Computed values

At the HSE level, the (001) surface of stannite HgCu2SiTe4 (terminated by half a layer of Cu, with 2 Te beneath, from the bulk band edges) shows an ionisation energy of 4.9 eV.
According to HSE, the (001) surface of pseudobrookite magnesium dititanate (O-terminated, with TiO beneath, from the bulk band edges) has an ionisation energy of 8.1 eV.
According to r²SCAN, the (130) surface of ScCuBaSe3 in Cmcm (Cu-terminated, with Ba beneath, from the bulk band edges) has an ionisation energy of 3.9 eV.
At the HSE level, the (101) surface of Ti(AsO4)F in C2/c (ending in 0.5 F (out of TiAsF) over O, O, TiAsF0.5 (out of TiAsF) and O, from the bulk band edges) shows an ionisation energy of 10.6 eV.
At the HSE level, the (001) surface of alpha-Hf2O(PO4)2 in C2/m (ending in HfO3 over OP, from the bulk band edges) shows an ionisation energy of 7.5 eV.
According to HSE, the (110) surface of AlAgSeS in Cc (Ag-terminated, with Se beneath, from the bulk band edges) has an ionisation energy of 6.3 eV.
According to r²SCAN+rVV10, the (110) surface of cesium tin(IV) iodide (Cs2SnI6) in Fm-3m (terminated by half a layer of I, with Cs2SnI2 beneath, from the bulk band edges) has an ionisation energy of 6.2 eV. In experiments on Cs2SnI6 (Fm-3m), the ionisation energy is 5.94 eV (powder, 300 K, UPS).
At the r²SCAN level, the (11-1) surface of Pt4BaAs6 in C2/c (terminated by half a layer of Ba, with As beneath, from the bulk band edges) shows an ionisation energy of 4.1 eV.
According to HSE, the (100) surface of CoZr2S4 in Cm (ending in Co over Co and 4 S, from the bulk band edges) has an ionisation energy of 4.4 eV.
At the HSE level, the (010) surface of ZnGaON in Pca21 (ending in ZnO over GaN, from the bulk band edges) shows an ionisation energy of 6.2 eV.
According to HSE, the (31-1) surface of MnBi4S7 in C2/m (S-terminated, with Bi beneath, from the bulk band edges) has an ionisation energy of 5.3 eV.
At the r²SCAN+rVV10 level, the (011) surface of Pb6O4(BO3)(NO3) in Pmmn (ending in O over O, from the bulk band edges) shows an ionisation energy of 5.9 eV.
At the r²SCAN+rVV10 level, the (1-11) surface of C20H24N2O14Rb2 in P-1 (terminated by H (out of HO2), with O (out of HO), half a layer of H, HO, H (out of HO), 2 O (out of HO2) and H beneath, from the bulk band edges) shows an ionisation energy of 6.2 eV.
At the HSE level, the (121) surface of Sn2CdBeAs4 in I-4 (terminated by half a layer of As, with Sn beneath, from the bulk band edges) shows an ionisation energy of 4.9 eV.
According to HSE, the (20-1) surface of Hf3Cu2Tl2Se8 in C2/m (Tl-terminated, with Se beneath, from the bulk band edges) has an ionisation energy of 4.6 eV.
At the r²SCAN+rVV10 level, the (0001) surface of Ge2As2Te5 in P-3m1 (Te-terminated, with As beneath, from the bulk band edges) shows an ionisation energy of 4.6 eV.
According to HSE, the (0001) surface of Y2AgCuO4 in P-6m2 (ending in half a plane of Ag over O, from the bulk band edges) has an ionisation energy of 4.2 eV.
According to HSE, the (11-20) surface of 2H-silver indium oxide (AgInO2-terminated, with AgInO2 beneath, from the bulk band edges) has an ionisation energy of 5.8 eV.
According to r²SCAN+rVV10, the (001) surface of AlCd2AgTe4 in I-42m (terminated by half a layer of Cd, with 2 Te beneath, from the bulk band edges) has an ionisation energy of 5.3 eV.
At the HSE level, the (20-1) surface of Zr2O(AsO4)2 in C2/m (ending in O over O and As, from the bulk band edges) shows an ionisation energy of 9.2 eV.
At the HSE level, the (0001) surface of molybdenum dinitride (MoN2) in P6_3/mmc (N-terminated, with Mo beneath, from the bulk band edges) shows an ionisation energy of 7.0 eV.
At the HSE level, the (110) surface of Zn3MoN4 in Pmn21 (ending in Zn over N and Zn, from the bulk band edges) shows an ionisation energy of 6.0 eV.
At the HSE level, the (100) surface of As2TeSe2 in C2/m (Te-terminated, with As beneath, from the bulk band edges) shows an ionisation energy of 5.1 eV.
According to HSE, the (010) surface of Rb2Ga2O7B2 in P2_1/c (O-terminated, with 2 O beneath, from the bulk band edges) has an ionisation energy of 7.6 eV.
According to HSE, the (100) surface of perovskite PuCrO3 (terminated by 2 O, with Pu beneath, from the bulk band edges) has an ionisation energy of 4.9 eV.
At the HSE level, the (001) surface of CrSnO4 in P21/c (ending in O over O and CrSn, from the bulk band edges) shows an ionisation energy of 8.0 eV.
According to r²SCAN+rVV10, the (110) surface of Ag2Ga2TeSe3 in C2 (ending in Ag over Se, from the bulk band edges) has an ionisation energy of 5.2 eV.
At the HSE level, the (100) surface of orthorhombic yttrium tungstate in Pbcn (O-terminated, with O and WO beneath, from the bulk band edges) shows an ionisation energy of 9.3 eV.
According to r²SCAN+rVV10, the (11-20) surface of ordered Sn0.75Ge0.25Te in R3m (terminated by half a layer of Sn2Te2, with SnGeTe2 beneath, from the bulk band edges) has an ionisation energy of 4.2 eV.
According to r²SCAN, the (001) surface of CuAg2P4O12 in C2/c (terminated by Ag (out of AgPO2), with O, O, P, O, PO2 (out of AgPO2), CuO2 and AgPO2 beneath, from the bulk band edges) has an ionisation energy of 5.9 eV.
At the r²SCAN+U level, the (110) surface of double perovskite NiSr2TeO6 in C2/m (terminated by half a layer of Ni, with O beneath, from the bulk band edges) shows an ionisation energy of 5.4 eV.
At the r²SCAN level, the (110) surface of sodium trithiophosphate (Na3POS3) in Cmc2_1 (NaS-terminated, with NaS and PO beneath, from the bulk band edges) shows an ionisation energy of 5.7 eV.